1. Al27AsP26(110) in F-43m: r2SCAN meta-GGA ionization potential 5.94 eV
2. ordered Cd0.2Zn0.8Te(11-20) in P3m1: r2SCAN+rVV10 ionization potential 5.51 eV
3. SbSeTe(20-1) in C2/m: r2SCAN+D4 ionization potential 4.61 eV
4. Cs2Pb2Te3(11-1) in C2/c: r2SCAN+rVV10 ionization potential 3.67 eV
5. beta-dicalcium silicate(10-1) in P21/c: r2SCAN meta-GGA ionization potential 6.10 eV
6. Sillén-type BaBiBrO2(010) in Cmcm: r2SCAN+rVV10 ionization potential 6.30 eV
7. BCuS2(110) in I-42d: r2SCAN meta-GGA ionization potential 5.54 eV
8. Ir2O7Sr3(100) in P2/c: r2SCAN+rVV10 ionization potential 2.17 eV
9. calcite-type vanadium borate(10-14) in R-3c: r2SCAN meta-GGA ionization potential 5.26 eV
10. C2LaO6Tl(001) in C2/c: r2SCAN+rVV10 ionization potential 6.59 eV
11. cubic SrTiO3 in Pm-3m, (110) surface: r2SCAN+rVV10 ionization potential 6.37 eV [experimental value: SrTiO3 (cubic perovskite, Pm-3m): ionisation energy = 7.5 eV ((001) face, photoelectron spectroscopy)]
12. Ga2Te5 in C2/m, (001) surface: r2SCAN+rVV10 ionization potential 5.07 eV
13. BaNd2S4(001) in Pnma: r2SCAN meta-GGA (remark: 4f levels left out) ionization potential 5.97 eV
14. CsF3MoO2(011) in Imma: r2SCAN+rVV10 ionization potential 6.89 eV
15. Mg2PN3 in Cmc21, (100) surface: r2SCAN meta-GGA ionization potential 3.76 eV
16. As3Cd2PSi2(101) in C2: r2SCAN meta-GGA ionization potential 5.39 eV
17. AgHg2InSe4(001) in I-42m: r2SCAN meta-GGA ionization potential 5.51 eV
18. InSiTe3(0001) in R-3: r2SCAN+rVV10 ionization potential 5.52 eV
19. CaFe2O4-type magnesium aluminate(001): r2SCAN meta-GGA ionization potential 7.25 eV
20. Cl2O8Pr2Zr3(110) in Pbcn: r2SCAN meta-GGA (remark: 4f levels left out) ionization potential 6.82 eV
21. MnSeO3 in Pnma, (001) surface: r2SCAN meta-GGA ionization potential 5.45 eV
22. La2MgO4(100) in Cmce: r2SCAN meta-GGA ionization potential 5.50 eV
23. K2MgSnTe4 in I-42m, (110) surface: r2SCAN meta-GGA ionization potential 3.68 eV
24. lanthanum formate (La(HCO2)3) in R3m, (11-20)-oriented surface: r2SCAN+rVV10 ionization potential 6.98 eV